Calculated properties

## ScGe in P21/m, monoclinic
r2SCAN+SOC results
mean atomic volume: 19.1 A^3/atom

## KTlTeSe4 in Cm
r2SCAN results
mean atomic volume: 30.5 A^3/atom

## CoPdCu2N in P4/mmm
AM05 results
mean atomic volume: 10.9 A^3/atom

## WSnCu6Se7S in R3m, rhombohedral
PET-MAD-S 1.6 (machine-learned potential) results
mean atomic volume: 21.9 A^3/atom

## beta-cristobalite SiO2 in I-42d, +4.5% biaxial strain in the (110) plane
optB88-vdW results
mean atomic volume: 15.7 A^3/atom
measured: unstrained SiO2 (P3221): volume 12.55 Å³/atom (diffraction)

## PbMg2O4 in Fd-3m, cubic
r2SCAN results
mean atomic volume: 11.9 A^3/atom

## zinc-blende GaN, biaxially strained by -2% in the (110) plane
PET-MAD-S 1.6 (machine-learned potential) results
mean atomic volume: 11.0 A^3/atom
measured: unstrained GaN (P63mc): volume 11.52 Å³/atom (diffraction)

## ordered Hf0.5Zr0.5TaGe in I4mm, tetragonal, under uniaxial strain of -0.5% in the [110] direction
PBEsol results
mean atomic volume: 18.0 A^3/atom

## Cr4VZr in F-43m, cubic
HSE06 results
mean atomic volume: 13.4 A^3/atom

## Ta3Cr in P4/mmm
HISS results
mean atomic volume: 16.5 A^3/atom

## ordered ZnS0.8Te0.2 in P3m1, trigonal, under uniaxial strain of -2% in the [1-100] direction
HSE12s results
mean atomic volume: 21.5 A^3/atom

## Fe2PdPt in I-4m2
SevenNet-l3i5 (machine-learned potential) results
mean atomic volume: 13.8 A^3/atom

## ordered ZrAl0.5In0.5 in Pmmm, orthorhombic
HISS results
mean atomic volume: 20.5 A^3/atom

## ordered Cd0.25Zn0.75Se0.25Te0.25S0.5 in Amm2, orthorhombic
PET-MAD-S 1.6 (machine-learned potential) results
mean atomic volume: 23.9 A^3/atom

## Zn4Cd2Se3Te3 in P3m1, trigonal
PBEsol results
mean atomic volume: 27.0 A^3/atom

## Al2Se3 in I41md, tetragonal
rMS-RPBEl results
mean atomic volume: 29.2 A^3/atom
measured: Al2Se3 (Cc): volume 24.63 Å³/atom (diffraction)

## TiGeO4 in I-4m2, tetragonal, biaxially strained by -2% in the (001) plane
PET-OMat-S (machine-learned potential) results
mean atomic volume: 11.3 A^3/atom

## TiAg2SeTe2 in Cmc21, orthorhombic
PET-MAD-S 1.6 (machine-learned potential) results
mean atomic volume: 29.5 A^3/atom

## SrCsH2F in P4/mmm, tetragonal, under 1.5 GPa pressure
r2SCAN+D3(BJ)-ATM results
mean atomic volume: 21.0 A^3/atom

## chalcopyrite-type SnZnSb2
SevenNet-l3i5 (machine-learned potential) results
mean atomic volume: 32.7 A^3/atom

## AuK3I2 in I4/mmm, tetragonal
LDA results
mean atomic volume: 37.5 A^3/atom

## Sn3TaC in Pm-3m
SevenNet-l3i5 (machine-learned potential) results
mean atomic volume: 20.5 A^3/atom

## MgCa2O3 in Immm, orthorhombic, under 1.5 GPa pressure
rigid-ion Morse (force field) results
mean atomic volume: 12.2 A^3/atom

## ThLiNTe in R-3m, rhombohedral
PBEsol results
mean atomic volume: 20.8 A^3/atom